Simulation summary

Q: What does DFT (r2SCAN) give for Nb4Co5Ni3 (Pm)?
A: The lattice constant a is 4.709 Å, the b lattice parameter is 7.737 Å, the c-axis lattice parameter is 4.729 Å, the mass per unit volume is 9.339 g/cm³, the average nearest-neighbour interatomic distance is 2.481 Å and the ∠(a, c) of the conventional cell is 119.6 °.

Task: estimate the r2SCAN+D3(BJ) result for Ta2PdS6 (C2/m) ((001) biaxial strain, ε = +1.5%).
Answer: lattice constant a 12.01 Å, b lattice parameter 3.326 Å, c-axis lattice parameter 9.971 Å, mass per unit volume 6.132 g/cm³, average nearest-neighbour interatomic distance 2.403 Å and minimum distance from Ta to its nearest neighbors 2.488 Å
In the lab, Ta2PdS6 (C2/m) shows a = 11.787, b = 3.272, c = 9.971 Å (diffraction, on the paper's own axes).